Crystal & Space group & System & Method & Remark & Highest Γ-point phonon frequency [1/cm] & expt. \\
\hline
lanthanum aluminum germanide LaAlGe & I4$_{1}$md & keeping the LaNiGe lattice & PET-OMat-S (machine-learned potential) & without LO-TO splitting & 411 & unstrained LaAlGe (body-centred tetragonal, I41md): highest zone-centre phonon 353 cm⁻¹ (single crystal, 300 K, polarised Raman) \\
Zr-Mg compound Zr$_{2}$Mg & I4/mmm & keeping the Zr$_{2}$Cd lattice & DFT (PBEsol) & without LO-TO splitting & 250 & - \\
V3Mn & Cmmm & - & DFT (r2SCAN) & without LO-TO splitting & 279 & - \\
spinel Si$_{3}$N$_{4}$ & - & strained +3.6% in shear between [001] and [110] & DFT (r2SCAN) & without LO-TO splitting & 986 & unstrained Si3N4 (P63/m): highest zone-centre phonon 1047 cm⁻¹ (Raman) \\
strontium silver telluride SrAg$_{2}$Te$_{2}$ & I4/mmm & - & DFT (PBEsol) & without LO-TO splitting & 133 & - \\
indium telluride InTe & R3m & (0001) in-plane biaxial strain of -4.5% & PET-MAD-S 1.6+D3(BJ) (machine-learned potential) & without LO-TO splitting & 223 & - \\
lutetium copper germanide LuCuGe & P6$_{3}$/mmc & - & PET-OMAD-S (machine-learned potential) & without LO-TO splitting & 238 & - \\
copper nickel oxide CuNiO$_{2}$ & C2/m & (001) in-plane biaxial strain of +1% & DFT (PBEsol) & without LO-TO splitting & 435 & - \\